Simulation summary

| formula | symmetry | case | method | result | observed |
|---|---|---|---|---|---|
| GaSb | No. 119 | pressurized to 1 GPa | LAK | calculated band gap 0.00 eV | GaSb (cubic, F-43m) at ambient pressure: band gap = 0.72 eV (300 K) |
| SrAl2Te4 | No. 97 | - | rev-vdW-DF2 | ΔHf -0.90 eV per atom | - |
| LiRuN | P63mc | +2.4% biaxial strain in the (0001) plane, other dimensions held | PBEsol | average nearest-neighbor distance 2.093 angstrom; smallest first-neighbour distance of lithium 2.450 angstrom; maximum first-shell bond length around lithium 2.450 angstrom | - |
| AgCrS2 | No. 160 | +1.5% strain applied along the [1-100] axis | PBEsol | cell parameter along the c axis 19.90 angstrom; density ρ 5.302 g/cc; average nearest-neighbor distance 2.376 angstrom; smallest first-neighbour distance of sulfur 2.356 angstrom; maximum first-shell bond length around sulfur 2.649 angstrom; ⟨ε⊥⟩ -0.405 % | unstrained AgCrS2 (rhombohedral, R3m): a = 3.498, c = 20.537 Å (300 K, hexagonal setting, neutron powder diffraction) |
| Mg4HfTiO8 | P2221 | +0.8% biaxial strain in the (001) plane | r²SCAN | maximum first-shell bond length around hafnium 2.127 angstrom; ε⊥ (normal to the (001) plane) -0.873 % | - |
| SnGe9Si2 | P3m1 | +2.4% biaxial strain in the (0001) plane, other dimensions held | GFN1-xTB (tight binding) | strain energy Es 13.18 meV atom⁻¹; mean in-plane normal stress in the tension-positive convention 3.351 GPa | - |
| TaAlN2 | No. 174 | - | PET-OMat-S (machine-learned potential) | bulk modulus K 233 GPa | - |
| ScBAl2N4 | No. 156 | - | PBEsol0 | calculated Eg (direct) 3.871 eV | - |